According to sX-LDA, PbHg2ZnTe4 (No. 82) has a volume of 35.5 Å³ per atom.
At the HSEsol+SOC level, Lu3Zn4Si2 (P-62m) shows a calculated band-gap energy of 0.00 eV.
According to r²SCAN+rVV10+SOC, CdNi2Br6 (P-31m) has a magnetic moment per atom of 0.44 μB/atom.
According to DFT-LDA, MgCdZn4O6 (No. 143) (remark: doubtful: it includes the strain energy of another functional's geometry) has a formation enthalpy of -1.88 eV/atom.
At the WC level, LiGaC4N4 (No. 215) shows a bulk elastic modulus of 26 GPa.
At the r²SCAN level, Ag2AuCu5 (Imma) shows a formation enthalpy of 0.05 eV/atom.
According to MN15-L, Ti3Ru (No. 225) (remark: doubtful) has an electronic density of states near the Fermi level (within about 0.2 eV) of 0.675 states/eV per atom, a mean Fermi speed of 4.109 10⁵ m/s, a spin polarization around the Fermi energy of -24.39 % and a maximum site-projected spin moment of 1.417 Bohr magnetons.
According to BEEF-vdW, Ru4NiCu3Al8 (No. 38) (+0.5% biaxial strain in the (010) plane) has an electronic density of states near the Fermi level (within about 0.4 eV) of 0.345 states/eV per atom.
Experimentally, TiB2 (P6/mmm) has a band gap of 0 eV (a metal, no gap). At the HSE level, AlB2-type titanium diboride shows a calculated band-gap energy of 0.00 eV.
According to GGA-PBEsol, NbVN2 (No. 25) (+1.5% uniaxial strain along [010], other dimensions held) has an electronic density of states near the Fermi level (within about 0.2 eV) of 0.141 states/eV per atom, an energy relative to the unstrained structure of 3.874 meV per atom and a uniaxial stress σ (positive in tension) of 8.877 GPa.
According to LAK, Sc2In2N3F3 (No. 5) (remark: doubtful: it includes the strain energy of another functional's geometry) has a formation enthalpy of -2.06 eV/atom.
According to rev-vdW-DF2, HfZrTiTe6 (Cm) (+2% uniaxial strain along [010], other dimensions held) has a calculated band-gap energy of 0.00 eV.
According to GGA-PBEsol, BaAg2Ga (No. 166) has a formation enthalpy of -0.26 eV/atom.
At the r²SCAN level, Nb5MoSn2 (No. 115) (-1% biaxial strain in the (001) plane) shows an ε_zz (z normal to the (001) plane) of 0.714 %.
At the PET-MAD-S 1.6 (machine-learned potential) level, B2 InY shows an elastic constant C11 of 50.13 GPa, an elastic constant C12 of 52.53 GPa and an elastic constant C44 of 40.95 GPa.
According to SevenNet-l3i5 (machine-learned potential), GaBr2I (P63/mmc) has an elastic constant C11 of 10.19 GPa, an elastic constant C12 of 4.32 GPa, an elastic constant C13 of 11.37 GPa, an elastic constant C33 of 35.56 GPa and an elastic constant C44 of 0.14 GPa.
At the HSE06+D3(BJ) level, W4S6TeSe (No. 6) shows a calculated smallest direct gap of 1.577 eV.
At the GGA-PBEsol level, CdMnS2 (No. 8) (+1% biaxial strain in the (100) plane) shows a volume of 22.5 Å³ per atom.
At the SevenNet-l3i5 (machine-learned potential) level, CrPt2Zn (No. 123) (remark: doubtful: it relaxed to a cell whose proportions differ from the given one's by over 8%) shows a formation enthalpy of -0.35 eV/atom.
Experimentally, CrTe1.6 (alloy, C2/m) has a saturation moment per atom of 0.9231 μB (saturation magnetization). At the AM05 level, monoclinic Cr5Te8 (C2/m) shows a magnetic moment per atom of 1.10 μB/atom.
At the HSE12s+SOC level, ScTaPt4Ga2 (No. 187) (at 9 GPa) shows an electronic density of states near the Fermi level (within about 0.2 eV) of 0.324 states/eV per atom.
According to rVV10, Pt2ZnAl2 (P-3m1) (at 8 GPa) has an electronic density of states near the Fermi level (within about 0.2 eV) of 0.314 states/eV per atom.
At the r²SCAN level, Mg4GaPb (No. 123) shows an a of 4.671 Å, a c of 6.706 Å, a theoretical density of 4.246 g/cm3 and a mean nearest-neighbour (NN) spacing of 2.832 Å.
At the RPA@r²SCAN level, CoTiN2 (No. 156) shows a formation enthalpy of -0.62 eV/atom.